With DFT (PBEsol), we obtain for HfTa$_{2}$C$_{3}$ (space group #164) (-1.5% uniaxial strain along [1-100]) a DOS within ~0.2 eV of E$_{F}$ of 0.277 states/eV per atom, a strain energy of 4.037 meV per atom and a σ$_{uniaxial}$ (tensile > 0) of -7.595 GPa.
Calculations on ScRuAl$_{2}$O$_{6}$ (space group #146) with DFT (PBE) yield a density ρ of 4.887 g/cm3, a mean distance to the closest neighbouring atom of 1.918 Å, a lattice constant a of 5.074 Å and a c-axis lattice parameter of 13.53 Å.
Calculations on strontium aluminum tantalate (space group #123) (+0.75% biaxial strain in the (110) plane) with DFT (r2SCAN) (remark: doubtful) yield a direction-averaged hole mass m$_{h}$ (harmonic mean) of 1.278 m_e.
Calculations on Al3GaS6 (space group R3) with DFT (PBE) yield a C13 of 50.06 GPa, a C33 of 168.9 GPa, a C44 of 38.35 GPa, a Poisson's ratio (Voigt–Reuss–Hill average) of 0.287, a polycrystalline longitudinal sound velocity of 6.950 km/s and a transverse elastic wave velocity in the polycrystal of 3.797 km/s.
With DFT (r2SCAN), we obtain for CoZnIrO$_{4}$ (space group #91) a magnetic moment of 0.57 Bohr magnetons per atom.
Calculations on In$_{3}$AlSb$_{4}$ (space group #156) with DFT (PBE) yield a volume of 35.1 Å3/atom.
With DFT (PBE), we obtain for SiSn (space group #119) a lowest optical phonon frequency at Γ (imaginary shown as negative) of 46.86 cm⁻¹.
With DFT (PBE), we obtain for TaNbN2 (space group P-6) (-1% biaxial strain in the (0001) plane) a strain energy of 4.672 meV per atom and an average of the two in-plane principal stresses (tension taken as positive) of -6.523 GPa.
Calculations on ZrTi3O8 (space group C222) (+3% biaxial strain in the (010) plane, other dimensions held) with DFT (PBE) yield a strain energy of 28.57 meV per atom and an average of the two in-plane principal stresses (tension taken as positive) of 11.34 GPa.
Calculations on tantalum mononitride (space group #186) with PET-OMAD-S (machine-learned potential) yield a lowest optical phonon frequency at Γ (imaginary shown as negative) of 106.1 cm⁻¹.
Calculations on ilmenite LN with DFT (LDA) (remark: doubtful) yield an electron effective mass of 2.29 m_e.
Calculations on 2H-WSe2 (space group P63/mmc) with GW (G0W0@LDA) (remark: doubtful) yield a calculated smallest valence-to-conduction band gap at the same k-point of 1.940 eV. In experiments on it, the smallest direct gap is 1.69 eV (as the energy of the A exciton, extrapolated to 0 K, by reflectance contrast spectroscopy, on a flake 20 nm thick).
Calculations on SiGe$_{3}$ (space group #156) (+1% biaxial strain in the (0001) plane) with DFT (PBE) yield a strain energy of 2.294 meV per atom and an average of the two in-plane principal stresses (tension taken as positive) of 1.581 GPa.
With PET-OMat-S (machine-learned potential), we obtain for L21 MnCo$_{2}$Ge (on the lattice of MnCo2Si) an arithmetic mean of the Voigt and Reuss shear moduli of 99.41 GPa, an isotropic Young's modulus in the Voigt–Reuss–Hill (VRH) scheme of 263.5 GPa, a C11 of 316.9 GPa, a C12 of 218.6 GPa, a C44 of 158.7 GPa and a Poisson's ratio (Voigt–Reuss–Hill average) of 0.325.
Calculations on Ti$_{2}$Mn$_{6}$AgO$_{13}$ (space group #148) with DFT (r2SCAN) yield a magnetic moment of 1.14 Bohr magnetons per atom.
Calculations on wurtzite BeSe (space group P63mc) (-1.5% biaxial strain in the (0001) plane) with DFT (PBEsol) yield a lattice constant a of 3.565 Å, a c-axis lattice parameter of 6.003 Å, a density ρ of 4.423 g/cm3, a mean distance to the closest neighbouring atom of 2.199 Å, a shortest Be nearest-neighbour distance of 2.199 Å and a first-shell Be bond distance (max.) of 2.228 Å. When unstrained BeSe (sphalerite, F-43m) is measured, the density is 4.315 g/cm³.
Calculations on zinc indium selenide (space group #39) (+2.4% biaxial strain in the (001) plane, other dimensions held) with revPBE yield a calculated band gap of 1.06 eV. Experiment gives unstrained ZnIn2Se4 (I-4) a band gap of 1.82 eV.
With rev-vdW-DF2, we obtain for hafnium(IV) telluride (space group #164) (+2% biaxial strain in the (0001) plane) a lowest optical phonon frequency at Γ (imaginary shown as negative) of 85.42 cm⁻¹.
Calculations on Pt$_{2}$AgCu$_{3}$ (space group #6) with DFT (r2SCAN) (remark: doubtful: it includes the strain energy of another functional's geometry) yield a formation enthalpy of -0.07 eV/atom.
With MACE-MPA-0+D3(BJ) (machine-learned potential), we obtain for rhombohedral Sb2Se3 (space group R-3m) a volume of 26.1 Å3/atom. When Sb2Se3 (Pnma) is measured, the volume is 26.92 Å³/atom (diffraction).
With DFT (LDA), we obtain for VSnTe$_{4}$ (space group #10) (+0.75% shear strain between [100] and [010]) a DOS within ~0.4 eV of E$_{F}$ of 0.807 states/eV per atom and a maximum local spin moment of 0.000 μ_B.
With DFT (PBE), we obtain for Pb$_{2}$AlNbO$_{6}$ (space group #123) a bulk modulus B of 170 GPa.
Calculations on a 2D sheet of GeBi$_{2}$Se$_{2}$Te$_{2}$ with HSE06@PBE yield a calculated band gap of 1.21 eV.
Calculations on RbTlBi$_{2}$O$_{4}$ (space group #5) (+1% uniaxial strain along [100]) with DFT (PBE) (remark: doubtful: the k-points may have missed a band edge, or a crossing of bands) yield an electron effective mass of 0.69 m_e.